First-principles data

Calculations on Ag2HgSiSe3Te (Cm) (+0.75% biaxial strain in the (010) plane) with r2SCAN yield an atomic volume of 27.3 Å3/atom. Calculations on Ta5Al (No. 12) (external pressure of 9 GPa) with EAM (force field) (remark: doubtful: it relaxed to a cell whose proportions differ from the given one's by over 8%) yield an atomic volume of 17.2 Å3/atom. With SevenNet-0 (machine-learned potential), we obtain for ZrMoWO8 (Cm) (+0.75% uniaxial strain along [010]) an atomic volume of 18.1 Å3/atom. Calculations on RbAmO2F2 (R-3m) (+1.5% biaxial strain in the (11-20) plane) with PBEsol yield an atomic volume of 17.3 Å3/atom. Calculations on InGa2Sc3N6 (No. 38) ((001) in-plane biaxial strain of -1%) with PET-MAD-S 1.6 (machine-learned potential) yield an atomic volume of 12.6 Å3/atom. Calculations on Ti6NiAl (No. 200) ((001) in-plane biaxial strain of -0.5%) with HSE06 yield an atomic volume of 15.6 Å3/atom. Experimentally, Pb3O4 (P42/mbc) has a volume of 18.20 Å³/atom (293 K, diffraction). Calculations on Pb3O4 (No. 55) with MACE-MPA-0+D3(BJ) (machine-learned potential) yield an atomic volume of 17.1 Å3/atom. Calculations on Mg2Pt2Si3 (No. 12) with r2SCAN yield an atomic volume of 15.9 Å3/atom. With PET-OMat-S (machine-learned potential), we obtain for YInCu2Te4 (P2/m) an atomic volume of 28.4 Å3/atom. With r2SCAN, we obtain for Ba2IrPdO6 (No. 225) an atomic volume of 13.6 Å3/atom. With PBEsol, we obtain for ordered Mg0.25Cd0.25Hg0.5Se (No. 156) (ordered P3m1 structure with 40% unlike-atom pairs) an atomic volume of 28.1 Å3/atom. Calculations on ordered Mg0.5Zn0.5O (No. 6) with rigid-ion Morse (force field) yield an atomic volume of 11.8 Å3/atom. Calculations on Cr3GaC2 (No. 194) (ε_[11-20] = +1%, uniaxial) with PET-OMat-S (machine-learned potential) yield an atomic volume of 10.4 Å3/atom. Calculations on NaRuBiSbO6 (R3) with PBEsol yield an atomic volume of 13.2 Å3/atom. In the lab, C10Br8 (Pbcn) shows a volume of 20.44 Å³/atom (100 K, diffraction). Calculations on C10Br8 (No. 14) with rVV10 yield an atomic volume of 21.0 Å3/atom. Calculations on ordered MgSe0.5S0.5 (No. 115) (ε_[100] = -1%, uniaxial) with PBEsol yield an atomic volume of 24.2 Å3/atom.